Computed values

crystal; space group; case; experimental value; theory; remark; result
YInAlN₃; Imm2; under an applied pressure of 4 GPa; -; GLLB-SC; -; calculated E_gap 2.90 eV
NbP; P-6m2; -; -; DFT-PBEsol; -; "DOS near EF (about ±0.2 eV) 0.252 states/eV per atom; Fermi-surface average of vF 3.135 10⁵ m/s"
ordered In₀.₇₅Ga₀.₂₅Se; P3m1; -2% uniaxial strain parallel to [112̄0]; -; HSE06@PBE; -; calculated E_gap 1.13 eV
hexagonal Rb₃As; -; -; -; DFT (r2SCAN); without LO-TO splitting; maximum zone-center phonon frequency (no LO-TO splitting) 102 cm^-1
SnSSe; Cc; +0.8% uniaxial strain parallel to [010]; SnSSe (alloy, P-3m1): band gap 1.59 eV (nanostructure, diffuse reflectance); PBE0; -; calculated E_gap 3.23 eV
NbTiS₄; P6̄m2; -; -; GFN1-xTB (tight binding); doubtful: it relaxed to a cell whose proportions differ from the given one's by over 8%; cell volume per atom 16.4 Å³ per atom
Ta₂NbN₃; P6̄2m; +3% uniaxial strain parallel to [0001]; -; SevenNet-l3i5 (machine-learned potential); -; cell volume per atom 11.9 Å³ per atom
Ag₂VOF₅; P3₁; -; -; DFT (r2SCAN); -; magnetic moment per atom 0.00 Bohr magnetons per atom